- SnAu2Cu3 in C2/m, -2% (010) biaxial strain: LDA (remark: doubtful: it relaxed to a cell whose proportions differ from the given one's by over 8%) density of states within about 0.2 eV of the Fermi level 0.281 states/eV per atom, energy relative to the unstrained cell 2.458 meV/atom, mean in-plane stress, positive in tension -1.407 GPa
- RuTi3 in Immm: HSE volume 16 Å³ per atom
- Pb2Ti3O8 in C2/m: MN15-L electron effective mass 1.50 electron masses
- Al2NiRh in Fm-3m: PET-OMAD-S (machine-learned potential) elastic constant C11 164.8 GPa, elastic constant C12 181.2 GPa, elastic constant C44 109.1 GPa
- InIrFeTi in F-43m: HSE computed smallest direct gap 1.102 eV, shear modulus (Hill average) 118.7 GPa, Young's modulus (Hill average) 299.4 GPa, elastic constant C11 333.9 GPa, elastic constant C12 146.7 GPa, elastic constant C44 139.0 GPa
- In2Ni3Sb in P6/mmm: AM05 density of states within about 0.2 eV of the Fermi level 0.661 states/eV per atom
- TaAg2AsO6 in P-1: HISS computed band gap 4.1 eV
- YRhAuIn in Pmmm: r²SCAN density 10.65 g/cm³, mean distance to the nearest neighbour 2.898 Å, lattice constant a 3.579 Å, lattice constant b 4.559 Å, lattice constant c 4.813 Å, mean distance from the In site to its 12 nearest neighbours 3.070 Å
- BiTl2OF5 in I4mm: LDA electron effective mass 2.06 electron masses
- SnGe4C in I-4m2, -0.75% (001) biaxial strain: r²SCAN lattice constant a 3.817 Å, lattice constant c 16.84 Å, density 5.704 g/cm³, mean distance to the nearest neighbour 2.316 Å, shortest distance from C to its first shell of neighbours 2.178 Å, longest distance from C to its first shell of neighbours 2.178 Å
- ZrHf2Se4Te2 in P3m1: r2SCAN+rVV10 (remark: without LO-TO splitting) highest zone-center phonon 251 cm⁻¹
- chalcopyrite copper aluminum selenide in I-42d, +1% (100) biaxial strain: GGA-PBEsol computed band gap 0.9 eV; vs expt.: unstrained CuAlSe2 (I-42d): band gap 2.72 eV (298 K, direct)
- Mn2HfO6 in P-31m: GGA-PBEsol (remark: not the ground state) volume 10 Å³ per atom
- Cd2AgCuBa2S5 in Cm, +1.5% (001) biaxial strain: r²SCAN (remark: without LO-TO splitting) highest zone-center phonon 302 cm⁻¹
- SnInNb6 in Pm-3, -2% uniaxial deformation along [001]: optB88-vdW density of states within about 0.2 eV of the Fermi level 1.435 states/eV per atom
- ordered AlP0.5Sb0.5 in C2/m, using the Ga2PSb cell parameters: HSE density of states within about 0.2 eV of the Fermi level 0.308 states/eV per atom, mean Fermi velocity 10.46 10⁵ m/s
- Ag2SrS2 in I4/mmm: r²SCAN electron effective mass 0.19 electron masses
- Al7P2As5 in R3m: PET-OMAD-S (machine-learned potential) lowest optical phonon at the zone centre (negative if imaginary) 39.62 cm⁻¹, mean lattice thermal conductivity at 300 K 41.55 W/(m K), lattice thermal conductivity across the c axis at 300 K 45.64 W/(m K), lattice thermal conductivity along the c axis at 300 K 33.37 W/(m K), mean lattice thermal conductivity at 300 K with a single isotope of each element 41.55 W/(m K)
- magnesium germanium diphosphide in Pna2_1: r²SCAN lowest optical phonon at the zone centre (negative if imaginary) 81.84 cm⁻¹, mean electronic relative permittivity 8.252, long-wavelength refractive index (mean over directions) 2.873
- calcite calcium carbonate in R-3c: GGA-PBEsol (remark: without LO-TO splitting) highest zone-center phonon 1432 cm⁻¹; vs expt.: CaCO3 (calcite, R-3c): highest zone-centre phonon 1440 cm⁻¹ (powder, film, micro-Raman)
- GeSi8C in R3m, pressurized to 4 GPa: HSE density of states within about 0.2 eV of the Fermi level 0.019 states/eV per atom
- ThMgLi2Te4 in P2/m: CAM-B3LYP computed band gap 4.3 eV
- Pd8Te in I4/mmm, +1% uniaxial strain along [001]: r²SCAN density of states within about 0.2 eV of the Fermi level 0.975 states/eV per atom, energy relative to the unstrained cell 0.249 meV/atom, uniaxial stress, positive in tension 0.634 GPa
- cubic antiperovskite Mg3NSb, using the Mg3NBi cell parameters: TASK computed band gap 2.2 eV; vs expt.: Mg3NSb (Pm-3m): smallest direct gap 1.3 eV (film, 295 K, optical absorption onset)